Computed values

Crystal	Symmetry	System	Theory	Remark	Result	expt.
N2 Nb1 O4 Ta1 Ti1	No. 2	-	r2SCAN meta-GGA	-	E_form -2.47 eV/atom	-
BaLaY3Si3O13	P63	(0001) surface	r2SCAN meta-GGA	may be polar	E_surf 1.66 J/m²	-
As3 In3 Te1 Zn1	No. 160	start: r²SCAN, carriers: electrons	G0W0@r2SCAN, with spin-orbit coupling where it matters, at 300 K	-	conduction-band density of states mass from G₀W₀ 0.05 m₀	-
Ca3MgAl6O13	R3m	-	r2SCAN meta-GGA	-	modulus of rigidity 37 GPa; Young's modulus 100 GPa	-
Cs2 Mg1 O6 P2	No. 166	-	r2SCAN+rVV10	-	E_form -2.49 eV/atom	-
Be1 Fe2 O8 Si2 Zn1	No. 146	-	r2SCAN+U, quasi-harmonic to first order	-	αV/3 (300 K, r2SCAN+U) 1.5 ppm/°C; mean linear thermal expansion coefficient from 300 to 1000 K calculated with r2SCAN+U 3.2 ppm/°C; average Grüneisen parameter at 300 K (r2SCAN+U) 0.26; r2SCAN+U thermal pressure coefficient at 300 K 0.61 MPa/K	-
delafossite AuAlO2	No. 166	-	r2SCAN, quasi-harmonic to first order	-	mean linear thermal expansion coefficient at 300 K from r2SCAN 7.2 ppm/°C; r²SCAN mean coefficient of linear thermal expansion (CLTE) between 300 and 1000 K 8.7 ppm/°C; r2SCAN Grüneisen parameter γ at 300 K 1.47; αV BT (300 K, r²SCAN) 4.02 MPa/K	-
B2 Ti1 W1	No. 38	-	r2SCAN meta-GGA	-	atomic volume 10.2 Å^3/atom	-
(01-18) Cu1 P1 Si1 surface	No. 160	-	r2SCAN meta-GGA	may be polar	E_surf 0.67 J/m²	-
BaSr2SnSeS3	Cm	-	r2SCAN+rVV10	-	E_form -1.93 eV/atom	-
(210) As1 Co1 Te1 surface	No. 198	spin polarization neglected	r2SCAN meta-GGA	-	E_surf 1.11 J/m²	-
(001) Li1 O2 Sc1 surface	No. 141	-	r2SCAN meta-GGA	-	ionization energy 5.02 eV	-
Ge1 Li6 Sb6 Sn1 Te14	No. 146	-	r2SCAN meta-GGA	-	E_form -0.46 eV/atom	-
Ca10Sc2N7	P-3m1	-	GGA-PBEsol	-	atomic volume 19.9 Å^3/atom	-
B3 Co10 Fe1	No. 225	-	r2SCAN meta-GGA	-	net magnetic moment μ 1.24 Bohr magnetons per atom	-
La4 O13 Si3 Yb1	No. 173	-	r2SCAN meta-GGA	-	modulus of rigidity 53 GPa; Young's modulus 140 GPa	-
(111) half-Heusler TiPtGe surface	No. 216	-	r2SCAN meta-GGA	-	E_surf 1.77 J/m²	-
B2 Li4 Si1	No. 187	-	r2SCAN meta-GGA	-	crystal density 1.32 g/cm^3; ΔE vs. competing phases 171 meV per atom; E_coh per atom 3.44 eV/atom; density of states at the Fermi level 0.22 per eV per atom	-
C1 Ta1	No. 194	-	r2SCAN+rVV10, from the optical spectrum	-	ħω_p (Drude) 3.97 eV	C1 Ta1 (Fm-3m): plasma energy 7.9 eV (fit to optical phase data)
(111) Mo1 Si3 Tc4 surface	No. 140	-	r2SCAN meta-GGA	-	E_surf 2.40 J/m²	-
antiperovskite Sc3InN	No. 221	-	isotropic Eliashberg theory in r2SCAN	-	superconducting Tc within the isotropic approximation to Eliashberg theory 0.0 K	-
Ge1 Nb2 Te4	No. 2	-	r2SCAN+rVV10	-	bulk modulus K 39 GPa	-
Al1 Cu1 Hg1 Te4 Zn1	No. 82	-	r2SCAN+rVV10	-	bulk modulus K 53 GPa	-
GdAu3O6	I41/a	gap: HSE06, wavelength: 589, thickness: 500	an independent-particle absorption spectrum (r2SCAN, shifted to HSE06's gap)	-	calculated absorption onset relative to the band gap 0.39 eV; refractive index n (λ = 589 nm) 2.54; birefringence at 589 nm 0.224	-
Ag1 Au1 Hg1	No. 40	-	r2SCAN+rVV10	-	E_form -0.01 eV/atom	-
F1 O1 Sc1	No. 11	-	r2SCAN meta-GGA	-	bulk modulus K 138 GPa	-
(01-12) Ca2 Cu6 Mg2 Zn9 surface	No. 166	-	r2SCAN meta-GGA	-	workfunction 3.69 eV	-
Ge1 Sb1 Zr1	No. 129	spin-orbit: if heavy	the Boltzmann equation for a metal (on r2SCAN's electron-phonon coupling, with PBEsol's spin-orbit correction)	-	phonon-limited electrical resistivity at 300 K (r2SCAN, including any spin-orbit correction) 24.75 uOhm cm; e-ph-limited resistivity at 300 K, minimised over current direction 18.43 uOhm cm; ratio of the resistivity along the least conductive direction to that along the most conductive 4.27; electron MFP at 300 K (r²SCAN, incl. SOC correction if any) 8.3 nm; Drude momentum relaxation time of electrons at 300 K in r2SCAN, with any spin-orbit coupling correction included 10.6 fs; ρ(300 K) for 8 nm × 8 nm wire (r2SCAN, SOC-corrected where applicable) 39.0 uOhm cm	-
Pt3 S2	No. 71	-	r2SCAN+rVV10	-	photon-energy span of the hyperbolic band 0.00 eV; metric chroma (C*) 2; lightness index L* 73; red–green coordinate a* -1; CIE b* 2; lowest plasma energy ħω_p over all polarisations 3.94 eV	-
Li2 Ni5 O8 Ti1	No. 71	-	r2SCAN, at 300 K with vibrations	-	V(300 K) from r2SCAN with phonon contributions 9.05 Å^3/atom	-
(110) Mg1 N3 Zr2 surface	No. 139	-	r2SCAN meta-GGA	-	E_surf 1.43 J/m²	-
Be3 Cd1 Te4	No. 121	-	HSE06 hybrid DFT	-	atomic volume 25.1 Å^3/atom	-